Simulation summary

ThTcPO (P4/nmm) by DFT (r2SCAN) → total magnetic moment per atom 0.0 μB per atom
Zr3I2Br4 (Cm) by DFT (r2SCAN) → m*e along the lightest axis 0.55 m0, largest principal value of the conduction-band effective mass tensor 1.07 m0, DOS effective mass of electrons mde 1.29 m0, energy separation to the next conduction band at the CBM 0.13 eV, smallest vertical gap to the next band up among states near the conduction band edge 0.12 eV, mh* along the lightest direction 0.44 m0
La2W3O12 (C2/c) by DFT (r2SCAN) → computed Eg 4.3 eV
Zn3SbBr3 (R3m) by r²SCAN+rVV10 → mass per unit volume 4.71 g/cm³, energy relative to the most stable decomposition products 124 meV atom⁻¹, cohesive energy 2.30 eV atom⁻¹
InTe (P63/mmc) by vdW-DF3-opt2 → atomic volume 36 Å³ per atom; vs measured: InTe (Fm-3m): volume 29.22 Å³/atom (diffraction)
Rb2Sn2O3 (R-3m) by r²SCAN+rVV10 → heat of formation -1.6 eV atom⁻¹
Sr3Si2N2 (P21/m) by DFT (r2SCAN) → total magnetic moment per atom 0.0 μB per atom
BaAgO2 (P4/mmm) by DFT (PBEsol) → mass per unit volume 7.07 g/cm³, N(EF) 0.15 per eV per atom